Simulation summary

At the Boltzmann equation in the hybrid HSE06 level, triclinic GaCrVO4Cl (P-1) (remark: without scattering by spins) shows a κ_lat anisotropy (most conductive over least conductive direction) at T = 300 K in HSE06 of 5.1, a smallest principal value of the lattice thermal conductivity tensor at 300 K (HSE06) of 7.20 W/(m K) and a mean phonon thermal conductivity at 300 K from Boltzmann transport with the HSE06 hybrid functional of 18.17 W/(m K).
At the r²SCAN level, rhombohedral NaC6 (R-3m) shows a magnetic moment per atom of 0.0 Bohr magnetons per atom.
At the r²SCAN level, cubic ScIr2In (331) (Fm-3m) shows a workfunction of 3.9 eV.
At the r²SCAN, at 300 K with vibrations level, monoclinic gallium arsenate (P21/c) shows a r2SCAN volume at 300 K including vibrational effects of 9.60 A^3/atom. In the lab, GaAsO4 (P3121) shows a volume of 13.61 Å³/atom (173 K, diffraction).